First-principles data

When Br4Cl2InSr2Tl in Pm is calculated with PET-OMAD-S (machine-learned potential), the E_f is -1.74 eV atom⁻¹. When CGe2Si in Pmm2 is calculated with sX-LDA, the theoretical E_gap is 0.00 eV. When lutetium hafnate in C2/m is calculated with BLYP, the electron effective mass is 0.47 m0. When ordered Mg0.4Hg0.2Zn0.4O in R3m is calculated with DFT (LDA), the theoretical E_gap is 0.00 eV. When Fr2S3 in Cmc21 is calculated with PET-MAD-S 1.6+D3(BJ) (machine-learned potential), the E_f is -1.01 eV atom⁻¹. We ran PBEsol+SOC on RbY2TlS4 in P-6m2 and found that its elastic tensor component C13 is 29.26 GPa, its elastic tensor component C33 is 87.29 GPa, its elastic tensor component C44 is 26.12 GPa, its Poisson's ratio from the Hill-averaged bulk and shear moduli is 0.262, its longitudinal sound speed in the polycrystalline material is 4.203 km/s and its speed of sound (shear waves, polycrystal) is 2.386 km/s. We ran DFT-PBEsol on AgIr2Rh in Pmm2 and found that its electrical resistivity at 300 K is 13.1 micro-ohm cm. We ran DFT-r2SCAN on Ag2CaIn in Fm-3m and found that its lattice parameter along the a axis is 7.003 Å, its density ρ is 7.168 g cm⁻³, its mean nearest-neighbour distance is 3.032 Å, its minimum first-shell distance around Ag is 3.032 Å and its longest Ag bond length in the first coordination shell is 3.032 Å. When ordered Mg0.2Hg0.4Zn0.4Se in Imm2 is calculated with DFT-PBEsol, the B_0 is 55 GPa. We ran PBEsol+SOC on BaH6Pd in R-3m (constrained to the SrPdH6 lattice) (remark: without LO-TO splitting) and found that its ω_max(Γ) is 1979 cm^-1. When ordered BaSe0.75Te0.25 in I4/mmm (+1% uniaxial deformation along [110], cell otherwise fixed) is calculated with DFT-PBEsol, the static relative permittivity is 14.9. We ran PET-OMAD-S (machine-learned potential) on ordered K0.25Na0.25Li0.5BeSb0.25P0.75 in Cm and found that its B_0 is 47 GPa. When ordered Ga0.8Al0.2As in R3m is calculated with rMS-RPBEl, the orientationally averaged effective hole mass (harmonic average) is 0.125 m0. When InIBr2 in Cm is calculated with DFT (LDA), the largest normal-mode wavenumber at the simulation cell's Brillouin-zone center is 195.8 cm^-1. When ordered SnS0.4Se0.4Te0.2 in R3m ((10-10) biaxial strain, ε_∥ = +2.4%, ε_⊥ = 0) is calculated with HSE03 (remark: doubtful: the cells may differ in a second way, such as a distortion that only some of them made, so their differences needn't come from the stated change), the theoretical minimum direct band gap is 0.402 eV and the strain energy E_s is 7.498 meV atom⁻¹. We ran HISS on F6MoSr in P312 and found that its net magnetization is 0.25 Bohr magnetons per atom. We ran DFT-PBEsol on Au2Ga2Se3S in Cm and found that its average electronic part of the relative permittivity is 7.973 and its direction-averaged n(0) is 2.824. We ran MS-B86bl on Cu3VS3Te in R3m and found that its E_f is -0.45 eV atom⁻¹. We ran DFT-r2SCAN on AuBa2P in Fm-3m ((111) biaxial strain, ε_∥ = +1.5%, ε_⊥ = 0) and found that its static relative permittivity is 34.7. We ran DFT-r2SCAN on IrRh2V in P4/mmm and found that its density ρ is 13.75 g cm⁻³, its mean nearest-neighbour distance is 2.665 Å, its lattice parameter along the a axis is 3.769 Å, its cell length c is 3.817 Å and its average distance from the Ir site to its 12 nearest neighbors is 2.677 Å. We ran DFT-HSE06 on Ga2GeSe in I-42d (remark: without LO-TO splitting) and found that its ω_max(Γ) is 298 cm^-1. When InAl3B2Sb6 in P3m1 is calculated with N12, the E_f is 0.29 eV atom⁻¹. We ran DFT-HSE06 on CoInO4 in P21/c and found that its largest single-site spin moment (m_max) is 0.749 μB. In the lab, unstrained N5Nb4 (I4/m) shows a volume of 11.28 Å³/atom (diffraction). We ran DFT-PBEsol on N5Nb4 in I4/m ((001) biaxial strain, ε = -0.8%) and found that its volume per atom is 10.9 Å³/atom.